Relaxed structures from a DFT study of W on Zn's site in ZnSe (F-43m)

They can include metastable forms and reference structures, such as a clean host or a free molecule. Learned potentials proposed many of the starting structures, and made any amorphous part.

A periodic cell (Se27WZn26, charge +4), relaxed in DD-RSH-CAM with forces of up to 0.12 eV/Å left:
54
Lattice="-8.4998 0 8.4998 0 8.4998 8.4998 -8.4998 8.4998 0" pbc="T T T"
Zn -5.562 5.564 0.131
Zn -2.995 2.995 0.162
Zn -5.661 2.84 2.839
Zn -2.84 5.656 2.844
Zn -8.369 5.559 2.942
Zn -2.952 0.146 2.955
Zn -0.154 2.983 2.984
Zn -5.536 8.361 2.964
Se -4.247 4.237 4.252
Se -7.092 7.091 4.281
Se -9.891 9.891 4.286
Zn -5.539 0.148 5.541
Zn -8.341 2.989 5.511
Zn -2.98 8.354 5.52
Zn -0.132 5.56 5.557
Zn -2.835 2.84 5.664
Zn -11.304 5.705 5.695
Zn -5.656 5.655 5.659
Zn -8.49 8.494 5.722
Zn -5.705 11.309 5.702
Se -7.104 4.276 7.105
Se -9.912 7.086 7.087
Se -4.279 7.095 7.096
Se -12.713 9.891 7.108
Se -7.088 9.912 7.089
Se -9.897 12.716 7.101
Zn -5.516 2.982 8.343
Zn -2.942 5.558 8.366
Zn -8.5 5.73 8.499
Zn -11.277 8.493 8.509
Zn -5.724 8.497 8.492
Zn -8.498 11.284 8.502
W -8.488 16.95 8.508
Se -15.675 9.836 9.816
Se -9.894 4.276 9.896
Se -12.719 7.092 9.908
Se -7.086 7.086 9.913
Se -9.912 9.911 9.912
Se -4.282 9.892 9.894
Se -7.097 12.716 9.903
Se -9.878 15.637 9.871
Se -12.742 12.756 9.955
Zn -5.694 5.705 11.304
Zn -8.508 8.497 11.275
Zn -11.298 11.309 11.296
Se -9.904 7.096 12.721
Se -7.106 9.891 12.716
Se -12.754 9.97 12.746
Se -9.957 12.757 12.742
Se -12.747 15.553 12.749
Se -15.543 12.758 12.757
Se -12.761 12.76 15.541
Se -15.624 15.641 15.625
Se -9.804 9.813 15.702

A periodic cell (Se27WZn26, charge +3, net moment 1 μB), relaxed in DD-RSH-CAM:
54
Lattice="-8.4998 0 8.4998 0 8.4998 8.4998 -8.4998 8.4998 0" pbc="T T T"
Zn -2.91 2.925 0.112
Zn -5.579 5.585 0.1
Zn -5.667 2.849 2.838
Zn -2.844 5.67 2.841
Zn -2.914 0.115 2.92
Zn -8.406 5.591 2.916
Zn -5.588 8.413 2.918
Zn -0.12 2.964 2.956
Se -4.248 4.247 4.248
Se -7.096 7.095 4.266
Se -9.893 9.906 4.276
Zn -8.388 2.955 5.544
Zn -5.586 0.115 5.573
Zn -0.096 5.597 5.581
Zn -2.919 8.411 5.571
Zn -2.833 2.848 5.657
Zn -11.318 5.7 5.69
Zn -5.659 5.667 5.651
Zn -8.492 8.503 5.71
Zn -5.682 11.317 5.698
Se -7.104 4.279 7.084
Se -9.917 7.09 7.084
Se -4.271 7.097 7.082
Se -12.727 9.909 7.088
Se -7.082 9.917 7.088
Se -9.898 12.732 7.089
Zn -5.594 2.924 8.382
Zn -2.923 5.584 8.391
Zn -8.5 5.72 8.496
Zn -11.301 8.505 8.498
Zn -5.7 8.505 8.496
Zn -8.5 11.301 8.498
W -8.496 16.957 8.503
Se -15.625 9.858 9.825
Se -9.898 4.281 9.908
Se -12.73 7.097 9.912
Se -7.084 7.091 9.911
Se -9.918 9.917 9.907
Se -4.272 9.909 9.907
Se -12.761 12.746 9.928
Se -7.1 12.732 9.907
Se -9.937 15.626 9.852
Zn -5.682 5.701 11.302
Zn -8.508 8.505 11.284
Zn -11.322 11.316 11.294
Se -9.905 7.098 12.728
Se -7.106 9.908 12.72
Se -12.752 9.952 12.745
Se -9.96 12.757 12.736
Se -12.749 15.567 12.747
Se -15.54 12.761 12.76
Se -12.739 12.746 15.564
Se -15.566 15.625 15.641
Se -9.873 9.848 15.677

A periodic cell (Se27WZn26, charge +2, net moment 2 μB), relaxed in DD-RSH-CAM:
54
Lattice="-8.4998 0 8.4998 0 8.4998 8.4998 -8.4998 8.4998 0" pbc="T T T"
Zn -2.883 2.891 0.075
Zn -5.604 5.613 0.068
Zn -5.663 2.846 2.838
Zn -2.841 5.669 2.842
Zn -2.893 0.081 2.892
Zn -0.073 2.893 2.884
Zn -8.435 5.613 2.895
Zn -5.614 8.447 2.886
Se -4.248 4.247 4.251
Se -7.086 7.091 4.263
Se -9.907 9.911 4.268
Zn -5.607 0.081 5.607
Zn -8.428 2.89 5.617
Zn -0.067 5.614 5.605
Zn -2.884 8.445 5.616
Zn -2.836 2.845 5.662
Zn -11.316 5.686 5.683
Zn -5.659 5.669 5.657
Zn -8.498 8.504 5.691
Zn -5.683 11.322 5.684
Se -7.088 4.271 7.087
Se -9.914 7.086 7.085
Se -4.264 7.092 7.086
Se -12.73 9.911 7.091
Se -7.086 9.914 7.087
Se -9.908 12.736 7.09
Zn -5.615 2.893 8.424
Zn -2.895 5.614 8.43
Zn -8.5 5.699 8.499
Zn -11.308 8.504 8.501
Zn -5.692 8.504 8.498
Zn -8.499 11.314 8.5
W -8.493 16.952 8.506
Se -9.911 4.271 9.913
Se -12.735 7.091 9.915
Se -7.084 7.086 9.915
Se -15.611 9.897 9.885
Se -9.913 9.914 9.914
Se -4.268 9.911 9.91
Se -12.752 12.743 9.932
Se -7.089 12.737 9.911
Se -9.923 15.583 9.919
Zn -5.683 5.686 11.316
Zn -8.501 8.504 11.307
Zn -11.316 11.322 11.316
Se -9.912 7.092 12.737
Se -7.091 9.911 12.733
Se -15.565 12.743 12.747
Se -12.748 9.939 12.751
Se -9.933 12.742 12.755
Se -12.748 15.567 12.751
Se -9.88 9.889 15.623
Se -12.744 12.742 15.568
Se -15.576 15.583 15.58

A periodic cell (Se27WZn26), relaxed in DD-RSH-CAM:
54
Lattice="-8.4998 0 8.4998 0 8.4998 8.4998 -8.4998 8.4998 0" pbc="T T T"
Zn -2.841 2.845 0.003
Zn -5.656 5.659 0.006
Zn -5.663 2.831 2.836
Zn -8.492 5.657 2.845
Zn -5.649 8.497 2.85
Se -9.916 9.914 4.247
Se -4.248 4.247 4.251
Se -7.081 7.082 4.254
Zn -2.85 8.498 5.65
Zn -8.496 2.846 5.658
Zn -2.834 2.832 5.665
Zn -11.332 5.679 5.668
Zn -5.666 5.669 5.668
Zn -0.005 5.66 5.658
Zn -8.501 8.507 5.664
Zn -5.675 11.34 5.673
Se -7.083 4.251 7.085
Se -9.914 7.085 7.085
Se -4.251 7.083 7.083
Se -12.751 9.914 7.083
Se -7.084 9.914 7.085
Se -9.917 12.745 7.082
Zn -5.66 2.843 8.498
Zn -8.5 5.672 8.5
Zn -2.84 5.661 8.496
Zn -11.335 8.507 8.498
Zn -5.664 8.507 8.501
Zn -8.5 11.34 8.5
W -8.497 16.993 8.498
Se -9.915 4.25 9.917
Se -12.746 7.082 9.919
Se -7.084 7.085 9.916
Se -15.578 9.912 9.923
Se -9.914 9.914 9.915
Se -4.246 9.913 9.918
Se -7.079 12.743 9.92
Se -12.751 12.75 9.919
Se -9.906 15.574 9.912
Zn -8.501 2.845 11.341
Zn -11.332 5.668 11.333
Zn -5.668 5.678 11.33
Zn -8.499 8.507 11.335
Zn -11.327 11.34 11.325
Zn -11.333 16.996 11.334
Se -9.917 7.083 12.748
Se -15.578 12.751 12.749
Se -12.749 9.939 12.75
Se -7.082 9.913 12.753
Se -9.923 12.75 12.752
Se -12.75 15.589 12.75
Zn -14.166 16.996 14.167
Se -9.922 9.915 15.577
Se -12.748 12.75 15.578
Se -15.589 15.574 15.592

A periodic cell (Se27WZn26, net moment 4 μB), relaxed in DD-RSH-CAM:
54
Lattice="-8.4998 0 8.4998 0 8.4998 8.4998 -8.4998 8.4998 0" pbc="T T T"
Zn -5.655 5.645 0.025
Zn -5.654 2.812 2.841
Zn -2.841 5.674 2.836
Zn -5.658 8.502 2.846
Zn -8.467 5.638 2.855
Se -9.917 9.905 4.239
Se -4.249 4.239 4.251
Se -7.077 7.083 4.255
Zn -8.488 2.875 5.644
Zn -0.033 5.638 5.644
Zn -2.845 2.813 5.66
Zn -11.333 5.68 5.668
Zn -5.658 5.674 5.665
Zn -8.498 8.506 5.664
Se -7.081 4.265 7.084
Se -9.917 7.092 7.084
Se -4.245 7.086 7.082
Se -12.768 9.903 7.085
Se -7.08 9.911 7.083
Se -9.923 12.72 7.078
W -8.494 0.046 8.502
Zn -11.346 2.869 8.505
Zn -5.652 2.869 8.494
Zn -2.844 5.646 8.475
Zn -8.5 5.684 8.5
Zn -11.338 8.506 8.501
Zn -5.661 8.507 8.498
Zn -8.499 11.329 8.5
Se -9.918 4.265 9.917
Se -12.753 7.085 9.919
Se -7.081 7.092 9.917
Se -9.918 9.911 9.918
Se -4.23 9.903 9.916
Se -7.074 12.72 9.924
Se -12.746 12.757 9.928
Se -9.888 15.499 9.905
Se -15.528 9.994 9.987
Zn -5.667 5.681 11.331
Zn -8.501 8.507 11.335
Zn -11.335 11.333 11.334
Zn -11.307 16.976 11.31
Zn -8.513 2.876 11.356
Se -9.921 7.084 12.747
Se -9.931 12.756 12.747
Se -12.748 9.926 12.751
Se -7.081 9.905 12.763
Se -15.567 12.757 12.753
Se -12.748 15.596 12.751
Zn -11.34 8.504 14.155
Zn -14.164 11.333 14.165
Zn -14.192 16.975 14.189
Se -9.968 9.991 15.518
Se -12.752 12.757 15.572
Se -15.609 15.497 15.594

A periodic cell (Se27WZn26, charge -1, net moment 1 μB), relaxed in DD-RSH-CAM:
54
Lattice="-8.4998 0 8.4998 0 8.4998 8.4998 -8.4998 8.4998 0" pbc="T T T"
Zn -2.831 5.644 2.814
Zn -5.656 8.479 2.848
Se -4.257 4.231 4.244
Se -9.928 9.9 4.236
Se -7.086 7.059 4.253
Zn -2.876 8.45 5.622
Zn -8.507 8.496 5.648
Zn -5.683 5.644 5.674
Zn -11.342 11.314 5.662
Se -7.09 4.211 7.087
Se -9.921 7.073 7.08
Se -4.26 7.051 7.085
Se -12.768 9.899 7.073
Se -7.09 9.905 7.078
Se -9.928 12.736 7.072
W -8.565 0.147 8.44
Zn -8.509 5.643 8.491
Zn -11.355 8.495 8.494
Zn -5.663 8.495 8.492
Zn -14.169 11.305 8.536
Zn -8.507 11.342 8.493
Zn -2.869 11.334 8.473
Zn -11.301 14.183 8.526
Se -9.915 4.211 9.909
Se -12.753 7.06 9.913
Se -7.093 7.07 9.906
Se -9.924 9.905 9.909
Se -4.243 9.892 9.917
Se -7.083 12.733 9.919
Se -12.749 12.752 9.909
Se -9.849 15.611 9.854
Se -15.553 9.874 9.953
Zn -5.667 5.664 11.331
Zn -8.509 8.495 11.335
Zn -16.968 11.308 11.335
Zn -11.343 11.334 11.329
Zn -5.671 11.308 11.326
Zn -8.523 14.184 11.3
Zn -11.3 16.935 11.296
Se -9.917 7.051 12.736
Se -12.758 9.922 12.742
Se -9.931 12.763 12.729
Se -12.758 15.592 12.743
Se -7.082 9.892 12.753
Se -15.588 12.752 12.751
Zn -8.521 11.336 14.127
Zn -14.171 11.334 14.158
Zn -16.977 14.183 14.194
Zn -11.348 14.168 14.155
Zn -14.208 16.935 14.199
Se -10.032 9.954 15.461
Se -12.773 12.764 15.573
Se -15.654 15.614 15.647
Zn -14.207 14.187 16.975

A periodic cell (Se27WZn26, charge -1, net moment 5 μB), relaxed in DD-RSH-CAM with forces of up to 0.11 eV/Å left:
54
Lattice="-8.4998 0 8.4998 0 8.4998 8.4998 -8.4998 8.4998 0" pbc="T T T"
Zn -2.827 5.642 2.815
Zn -8.497 11.306 2.824
Zn -5.641 8.458 2.861
Se -4.256 4.235 4.244
Se -9.925 9.896 4.246
Se -7.09 7.05 4.253
Zn -2.89 8.455 5.609
Zn -5.683 5.642 5.675
Zn -8.503 8.49 5.656
Zn -11.34 11.316 5.662
Se -7.098 4.22 7.085
Se -9.922 7.072 7.079
Se -4.26 7.052 7.081
Se -12.757 9.895 7.075
Se -7.09 9.905 7.078
Se -9.926 12.734 7.073
W -8.543 0.247 8.469
Zn -8.509 5.652 8.492
Zn -11.346 8.49 8.497
Zn -5.668 8.491 8.489
Zn -14.178 11.306 8.505
Zn -8.506 11.335 8.495
Zn -2.844 11.314 8.485
Zn -11.319 14.169 8.517
Se -9.916 4.22 9.902
Se -12.75 7.05 9.909
Se -7.094 7.073 9.906
Se -9.923 9.905 9.91
Se -4.254 9.895 9.912
Se -12.756 12.744 9.907
Se -7.083 12.734 9.917
Se -9.917 15.568 9.906
Se -15.468 9.948 10.034
Zn -8.512 8.491 11.331
Zn -11.344 11.341 11.329
Zn -5.673 11.313 11.325
Zn -14.171 14.155 11.33
Zn -8.525 14.172 11.306
Zn -11.316 16.966 11.305
Se -9.92 7.052 12.738
Se -12.766 9.926 12.734
Se -7.088 9.896 12.743
Se -15.592 12.744 12.744
Se -9.922 12.751 12.734
Se -12.758 15.571 12.743
Zn -14.171 11.341 14.157
Zn -8.513 11.316 14.152
Zn -16.983 14.171 14.18
Zn -11.347 14.155 14.154
Zn -14.198 16.965 14.182
Se -10.083 9.982 15.412
Se -12.766 12.751 15.581
Se -15.601 15.575 15.585
Zn -14.198 14.175 16.972

A periodic cell (Se27WZn26, charge -2), relaxed in DD-RSH-CAM:
54
Lattice="-8.4998 0 8.4998 0 8.4998 8.4998 -8.4998 8.4998 0" pbc="T T T"
Zn -2.842 2.824 0.098
Zn -2.837 5.649 2.815
Se -4.252 4.224 4.249
Se -7.078 7.065 4.234
Se -9.912 9.899 4.246
Zn -8.49 8.485 5.647
Zn -8.393 2.825 5.657
Zn -5.683 5.65 5.667
Zn -2.847 8.301 5.653
Zn -11.331 11.312 5.67
Se -7.045 4.236 7.118
Se -4.27 6.994 7.126
Se -9.917 7.07 7.084
Se -12.756 9.9 7.088
Se -7.071 9.9 7.085
Se -9.915 12.727 7.087
Zn -8.503 5.648 8.498
Zn -11.355 8.486 8.51
Zn -5.652 8.487 8.503
Zn -8.489 11.338 8.51
Zn -14.196 11.258 8.582
Zn -11.26 14.175 8.582
Se -15.712 9.812 9.796
Se -9.803 15.713 9.752
Se -12.768 7.065 9.921
Se -7.076 7.06 9.925
Se -9.916 9.9 9.927
Se -12.732 12.716 9.942
Se -7.071 12.734 9.93
Se -9.886 4.236 9.952
Se -4.242 9.863 9.957
Zn -8.557 14.239 11.242
Zn -8.498 8.488 11.346
Zn -14.236 8.558 11.266
Zn -16.923 11.262 11.308
Zn -5.668 11.289 11.33
Zn -11.246 16.9 11.294
Zn -11.324 11.321 11.391
Zn -14.142 14.146 11.356
Se -9.875 6.994 12.726
Se -12.762 9.859 12.738
Se -9.87 12.771 12.731
Se -7.041 9.861 12.755
Se -15.555 12.718 12.768
Se -12.735 15.576 12.768
Zn -14.108 11.321 14.176
Zn -11.335 14.122 14.167
Zn -16.923 14.173 14.237
Zn -14.21 16.9 14.256
Se -10.263 10.177 15.228
Se -12.772 12.771 15.633
Se -15.757 15.713 15.695
W -8.865 8.872 16.636
Zn -14.263 14.241 16.942

A periodic cell (Se27WZn26, charge -2, net moment 4 μB), relaxed in DD-RSH-CAM with forces of up to 0.11 eV/Å left:
54
Lattice="-8.4998 0 8.4998 0 8.4998 8.4998 -8.4998 8.4998 0" pbc="T T T"
Zn -2.036 2.068 0.704
Zn -2.897 5.668 2.794
Zn -5.693 8.464 2.82
Se -4.298 4.25 4.241
Se -7.143 7.063 4.217
Se -9.942 9.916 4.218
Zn -2.971 8.385 5.469
Zn -2.851 2.83 5.639
Zn -8.519 8.524 5.646
Zn -5.755 5.654 5.658
Se -4.3 7.04 7.046
Se -7.123 4.215 7.078
Se -9.924 7.08 7.062
Se -12.758 9.904 7.061
Se -7.082 9.923 7.064
Se -9.939 12.749 7.062
W -8.652 0.549 8.307
Zn -5.674 2.823 8.498
Zn -8.508 5.679 8.491
Zn -2.825 5.704 8.502
Zn -11.348 8.488 8.495
Zn -5.645 8.521 8.481
Zn -8.511 11.339 8.487
Se -9.903 15.654 9.819
Se -12.802 7.072 9.875
Se -7.056 7.073 9.901
Se -9.934 9.915 9.915
Se -12.742 12.76 9.898
Se -7.117 12.79 9.877
Se -9.904 4.336 9.956
Se -4.292 9.887 9.972
Se -15.498 9.952 9.99
Zn -8.61 14.202 11.246
Zn -8.474 2.873 11.323
Zn -8.508 8.479 11.311
Zn -5.713 11.36 11.285
Zn -11.357 16.916 11.321
Zn -11.334 11.363 11.362
Zn -14.159 14.157 11.355
Se -9.927 7.025 12.692
Se -12.846 9.945 12.679
Se -7.066 9.885 12.705
Se -9.876 12.745 12.749
Se -15.559 12.754 12.8
Se -12.731 15.524 12.804
Zn -8.489 11.197 14.194
Zn -11.371 14.036 14.239
Zn -16.981 14.2 14.184
Zn -14.198 16.953 14.167
Zn -14.071 11.42 14.254
Se -10.309 10.024 15.183
Se -15.669 15.662 15.612
Se -12.653 12.663 15.748
Zn -14.187 14.164 16.844

A periodic cell (Se27WZn26, net moment 2 μB), relaxed in DD-RSH-CAM:
54
Lattice="-8.4998 0 8.4998 0 8.4998 8.4998 -8.4998 8.4998 0" pbc="T T T"
Zn -2.82 5.629 2.815
Zn -8.49 5.687 2.815
Zn -5.604 8.433 2.901
Zn -8.488 11.34 2.865
Se -4.247 4.235 4.253
Se -7.079 7.055 4.279
Se -9.913 9.905 4.252
Zn -2.903 8.428 5.593
Zn -5.674 5.629 5.69
Zn -11.334 5.68 5.668
Zn -0.002 5.685 5.687
Zn -8.495 8.502 5.672
Zn -11.334 11.323 5.67
Zn -5.673 11.341 5.672
Se -7.094 4.207 7.104
Se -9.912 7.08 7.09
Se -4.26 7.057 7.091
Se -12.755 9.904 7.086
Se -7.08 9.914 7.088
Se -9.915 12.741 7.082
W -8.52 0.23 8.479
Zn -8.5 5.661 8.5
Zn -11.335 8.502 8.503
Zn -5.663 8.502 8.499
Zn -14.135 11.335 8.522
Zn -8.497 11.34 8.502
Zn -2.876 11.349 8.487
Zn -11.297 14.187 8.504
Zn -5.699 14.189 8.503
Se -9.901 4.207 9.901
Se -12.733 7.057 9.916
Se -7.085 7.079 9.913
Se -9.915 9.915 9.915
Se -4.239 9.902 9.92
Se -7.077 12.739 9.924
Se -12.73 12.772 9.919
Se -9.847 15.631 9.864
Se -15.474 9.899 10.032
Zn -5.664 5.679 11.332
Zn -8.502 8.503 11.33
Zn -11.326 11.341 11.328
Zn -5.66 11.32 11.335
Zn -11.307 16.972 11.319
Se -9.914 7.056 12.727
Se -12.752 9.941 12.747
Se -9.921 12.777 12.731
Se -7.08 9.902 12.753
Se -15.579 12.771 12.765
Se -12.749 15.594 12.751
Zn -8.502 11.354 14.122
Zn -14.185 16.972 14.187
Se -10.051 9.937 15.44
Se -12.773 12.778 15.579
Se -15.646 15.632 15.64

A periodic cell (Se27WZn26, net moment 4 μB), relaxed in DD-RSH-CAM with forces of up to 0.13 eV/Å left:
54
Lattice="-8.4998 0 8.4998 0 8.4998 8.4998 -8.4998 8.4998 0" pbc="T T T"
Zn -5.68 5.668 0.019
Zn -2.828 5.64 2.823
Zn -8.473 5.663 2.832
Zn -11.307 8.491 2.814
Zn -5.633 8.464 2.87
Se -9.903 9.901 4.245
Se -4.247 4.226 4.253
Se -7.075 7.063 4.265
Zn -8.502 2.872 5.629
Zn -2.871 8.463 5.623
Zn -5.668 5.639 5.68
Zn -11.336 5.678 5.665
Zn -0.024 5.662 5.669
Zn -8.492 8.496 5.672
Zn -11.338 11.305 5.666
Se -7.084 4.227 7.093
Se -9.913 7.076 7.088
Se -4.251 7.065 7.082
Se -12.762 9.9 7.097
Se -7.078 9.914 7.085
Se -9.922 12.724 7.077
W -8.515 0.168 8.489
Zn -8.499 5.661 8.501
Zn -2.817 5.667 8.482
Zn -11.333 8.496 8.507
Zn -5.664 8.497 8.495
Zn -8.497 11.334 8.502
Zn -14.138 11.359 8.515
Se -9.911 4.228 9.912
Se -12.744 7.065 9.921
Se -7.083 7.077 9.915
Se -9.917 9.914 9.918
Se -4.234 9.902 9.907
Se -7.071 12.726 9.928
Se -12.727 12.775 9.92
Se -9.875 15.552 9.893
Se -15.479 9.985 10.032
Zn -5.663 5.677 11.335
Zn -8.505 8.497 11.331
Zn -11.332 11.339 11.332
Zn -5.657 11.306 11.338
Zn -16.993 11.364 11.366
Se -9.92 7.064 12.738
Se -12.752 9.928 12.747
Se -9.924 12.777 12.729
Se -12.749 15.605 12.75
Se -7.091 9.903 12.759
Se -15.577 12.774 12.768
Zn -14.168 11.339 14.166
Zn -14.19 16.989 14.188
Se -10.033 10 15.456
Se -12.773 12.777 15.577
Se -15.621 15.55 15.609
Zn -11.365 11.367 16.989

A periodic cell (Se27WZn26, charge -1, net moment 3 μB), relaxed in DD-RSH-CAM:
54
Lattice="-8.4998 0 8.4998 0 8.4998 8.4998 -8.4998 8.4998 0" pbc="T T T"
Zn -2.835 2.826 0.016
Zn -0.033 2.833 2.844
Zn -2.833 5.655 2.829
Zn -5.576 8.417 2.905
Se -7.089 7.044 4.244
Se -9.927 9.888 4.245
Se -4.253 4.228 4.252
Zn -2.886 8.425 5.598
Zn -5.677 5.647 5.673
Zn -8.49 8.492 5.653
Zn -11.347 11.289 5.662
Zn -8.46 14.182 5.739
Se -7.094 4.242 7.089
Se -4.247 7.041 7.086
Se -9.918 7.076 7.072
Se -12.759 9.875 7.07
Se -7.071 9.904 7.072
Se -9.921 12.705 7.074
Zn -5.682 2.791 8.467
Zn -8.498 5.677 8.497
Zn -11.341 8.489 8.499
Zn -5.652 8.491 8.489
Zn -8.504 11.311 8.502
Zn -11.275 14.169 8.515
Zn -5.739 14.183 8.453
W -8.499 0.545 8.578
Se -9.82 15.653 9.804
Se -9.915 4.257 9.911
Se -12.752 7.04 9.899
Se -7.072 7.077 9.917
Se -9.929 9.898 9.927
Se -4.245 9.894 9.923
Se -7.078 12.712 9.918
Se -12.742 12.752 9.884
Se -15.367 10.016 10.176
Zn -8.504 8.487 11.338
Zn -5.666 11.295 11.342
Zn -11.337 11.358 11.332
Zn -14.146 14.156 11.339
Zn -8.524 14.18 11.266
Zn -11.269 16.961 11.264
Se -9.889 12.755 12.735
Se -12.742 15.594 12.739
Se -9.903 7.04 12.752
Se -12.737 9.935 12.757
Se -7.074 9.877 12.756
Se -15.593 12.778 12.768
Zn -11.342 14.158 14.143
Zn -8.48 11.293 14.175
Zn -14.163 11.359 14.16
Zn -14.236 16.933 14.231
Se -10.118 9.981 15.407
Se -12.764 12.774 15.59
Se -15.69 15.657 15.687

A periodic cell (Se27WZn26, charge -1, net moment 5 μB), relaxed in DD-RSH-CAM with forces of up to 0.10 eV/Å left:
54
Lattice="-8.4998 0 8.4998 0 8.4998 8.4998 -8.4998 8.4998 0" pbc="T T T"
Zn -2.819 5.63 2.819
Zn -8.501 11.312 2.831
Zn -5.582 8.415 2.917
Se -4.253 4.223 4.25
Se -9.925 9.897 4.25
Se -7.086 7.037 4.26
Zn -2.898 8.422 5.601
Zn -5.685 5.628 5.684
Zn -8.493 8.492 5.653
Zn -11.329 11.318 5.674
Se -7.096 4.218 7.096
Se -4.258 7.038 7.086
Se -9.92 7.072 7.074
Se -12.753 9.893 7.074
Se -7.075 9.905 7.073
Se -9.911 12.745 7.087
W -8.498 0.496 8.528
Zn -8.499 5.667 8.497
Zn -11.343 8.488 8.502
Zn -5.655 8.492 8.491
Zn -14.176 11.301 8.501
Zn -8.5 11.323 8.497
Zn -2.83 11.314 8.494
Zn -11.286 14.195 8.534
Se -9.903 4.226 9.904
Se -12.738 7.037 9.914
Se -7.076 7.072 9.919
Se -9.92 9.9 9.918
Se -4.249 9.898 9.92
Se -7.089 12.745 9.909
Se -12.733 12.762 9.893
Se -9.875 15.63 9.879
Se -15.354 9.989 10.15
Zn -8.506 8.488 11.34
Zn -5.677 11.318 11.322
Zn -11.335 11.355 11.329
Zn -14.153 14.149 11.339
Zn -8.535 14.193 11.285
Zn -11.306 16.961 11.302
Se -9.912 7.038 12.742
Se -7.076 9.894 12.75
Se -9.898 12.759 12.732
Se -12.751 15.585 12.747
Se -12.739 9.937 12.758
Se -15.601 12.77 12.768
Zn -11.343 14.15 14.148
Zn -8.506 11.307 14.168
Zn -14.163 11.358 14.161
Zn -16.962 14.203 14.221
Zn -14.195 16.951 14.19
Se -10.115 9.978 15.382
Se -12.765 12.769 15.601
Se -15.636 15.655 15.639
Zn -14.219 14.201 16.961

A periodic cell (Se27WZn26, charge +1, net moment 1 μB), relaxed in DD-RSH-CAM:
54
Lattice="-8.4998 0 8.4998 0 8.4998 8.4998 -8.4998 8.4998 0" pbc="T T T"
Zn -2.854 2.865 0.03
Zn -5.629 5.637 0.034
Zn -5.667 2.843 2.837
Zn -2.839 5.674 2.836
Zn -2.859 0.042 2.859
Zn -0.043 2.875 2.862
Zn -8.468 5.647 2.862
Zn -5.64 8.481 2.862
Se -4.251 4.253 4.248
Se -7.089 7.093 4.253
Se -9.911 9.916 4.256
Zn -5.644 0.042 5.634
Zn -8.466 2.875 5.632
Zn -0.041 5.645 5.63
Zn -2.866 8.48 5.633
Zn -2.838 2.843 5.66
Zn -11.327 5.687 5.673
Zn -5.667 5.673 5.657
Zn -8.501 8.51 5.678
Zn -5.677 11.335 5.677
Se -7.09 4.266 7.08
Se -9.918 7.091 7.083
Se -4.262 7.091 7.078
Se -12.747 9.919 7.082
Se -7.085 9.92 7.085
Se -9.915 12.746 7.081
Zn -5.654 2.865 8.465
Zn -2.872 5.642 8.462
Zn -8.503 5.691 8.496
Zn -11.329 8.511 8.495
Zn -5.676 8.511 8.498
Zn -8.502 11.333 8.496
W -8.497 16.975 8.496
Se -9.916 4.267 9.913
Se -12.743 7.092 9.917
Se -7.086 7.091 9.912
Se -15.596 9.914 9.905
Se -9.918 9.92 9.909
Se -4.258 9.919 9.914
Se -12.76 12.749 9.918
Se -7.088 12.745 9.915
Se -9.932 15.581 9.902
Zn -5.678 5.686 11.319
Zn -8.504 8.511 11.315
Zn -11.329 11.336 11.314
Se -9.916 7.095 12.741
Se -12.751 9.942 12.747
Se -7.093 9.917 12.74
Se -15.574 12.752 12.748
Se -9.932 12.753 12.745
Se -12.751 15.583 12.747
Se -9.908 9.911 15.593
Se -12.743 12.748 15.573
Se -15.568 15.573 15.59

A periodic cell (Se27WZn26, charge +1, net moment 3 μB), relaxed in HSE06 with forces of up to 0.16 eV/Å left:
54
Lattice="-8.4998 0 8.4998 0 8.4998 8.4998 -8.4998 8.4998 0" pbc="T T T"
Zn -5.643 5.662 0.031
Zn -5.662 2.848 2.83
Zn -2.82 5.633 2.82
Zn -2.87 0.048 2.871
Zn -8.465 5.658 2.863
Zn -5.59 8.417 2.912
Zn -8.516 11.348 2.873
Se -4.247 4.241 4.251
Se -7.08 7.065 4.287
Se -9.914 9.911 4.266
Zn -5.63 0.049 5.628
Zn -0.03 5.661 5.64
Zn -2.912 8.419 5.584
Zn -2.833 2.85 5.669
Zn -5.672 5.633 5.682
Zn -11.325 5.68 5.674
Zn -8.5 8.505 5.684
Zn -5.678 11.329 5.677
Se -7.096 4.214 7.1
Se -9.912 7.076 7.087
Se -4.273 7.068 7.087
Se -12.736 9.911 7.086
Se -7.086 9.917 7.089
Se -9.913 12.754 7.087
W -8.516 0.099 8.487
Zn -8.499 5.672 8.498
Zn -2.856 5.66 8.473
Zn -11.316 8.505 8.497
Zn -5.683 8.505 8.499
Zn -14.13 11.346 8.486
Zn -8.499 11.341 8.499
Zn -2.877 11.356 8.514
Se -9.898 4.215 9.9
Se -12.718 7.067 9.917
Se -7.085 7.076 9.911
Se -9.911 9.918 9.91
Se -4.259 9.91 9.913
Se -12.745 12.753 9.926
Se -7.082 12.751 9.916
Se -9.91 15.602 9.923
Se -15.5 9.868 10.003
Zn -5.675 5.679 11.322
Zn -8.498 8.506 11.311
Zn -11.323 11.329 11.32
Se -9.912 7.068 12.718
Se -12.751 9.936 12.748
Se -7.082 9.911 12.733
Se -9.929 12.757 12.741
Se -12.75 15.574 12.749
Se -15.572 12.755 12.754
Zn -8.479 11.358 14.117
Se -10.012 9.899 15.48
Se -12.758 12.759 15.571
Se -15.582 15.606 15.587
